DFT results

palladium monoselenide(101) [P4₂/mmc, #131], 12.7 Å film
functional: DFT-r2SCAN
mean nearest-neighbour distance: 2.412 Å
slab thickness between the outermost nuclei: 10.88 Å
separation of the closest pair of atoms: 2.360 Å

alpha-PbO2-type germanium(IV) oxide
functional: HISS
theoretical maximum gap around the Fermi energy: 5.199 eV
theoretical occupied-unoccupied gap: 5.199 eV
expt.: GeO2 (rutile, P42/mnm): band gap 4.68 eV

chromium phosphorus tetrasulfide [C2/m, #12]
functional: rev-vdW-DF2
average volume per atom: 19.9 A^3/atom
expt.: CrPS4 (C2): volume 20.16 Å³/atom (diffraction)

NbV3Mo2Si4 [Amm2]
functional: DFT-r2SCAN
mean V–neighbor distance (6 nearest neighbors): 2.515 Å

Mg₃Cu₂Zn₂P₄ [P3̄m1, #164], substitutional gold on the zinc site, 1 in 8
functional: HISS
density of states N(E) averaged over approximately EF ± 0.4 eV: 0.083 states/eV per atom

HfZrAg [P4/mmm], (110) surface, 9.0 Å film
functional: DFT-PBEsol
work function φ: 3.82 eV

GaAl2N3 [C2/m]
functional: DFT-HSE06
separation of the closest pair of atoms: 2.010 Å

Y₃ScO₆ [Cmc2₁, #36], substitutional hafnium on the scandium site, 1 in 4
functional: optPBE-vdW
remark: doubtful: it includes the strain energy of another functional's geometry
substitutional energy: 1.69 eV

Na₂ZrGe₂O₇ [P1̄, #2], substitutional sulfur on the oxygen site (site 4 of 7), 1 in 14
functional: DFT-HSE06
cell length a: 5.635 Å
lattice parameter b: 6.836 Å
lattice constant c: 9.734 Å
mean nearest-neighbor distance dNN of the dopant site: 2.154 Å
volume change per atom: 7.029 %

SiO2 [P1]
functional: DFT-HSE06
theoretical maximum gap around the Fermi energy: 7.575 eV
theoretical occupied-unoccupied gap: 7.575 eV
expt.: SiO2 (hexagonal, P3121): band gap 8.9 eV (direct)

trimagnesium dibismuthide(0001) [R3̄c, #167], 11.5 Å film
functional: LAK
electron affinity χ: 4.31 eV

Y₂Ir₃Ga [R3̄m, #166], substitutional aluminum on the gallium site, 1 in 4
functional: vdW-DF-cx
remark: doubtful: it includes the strain energy of another functional's geometry
substitutional energy: -0.44 eV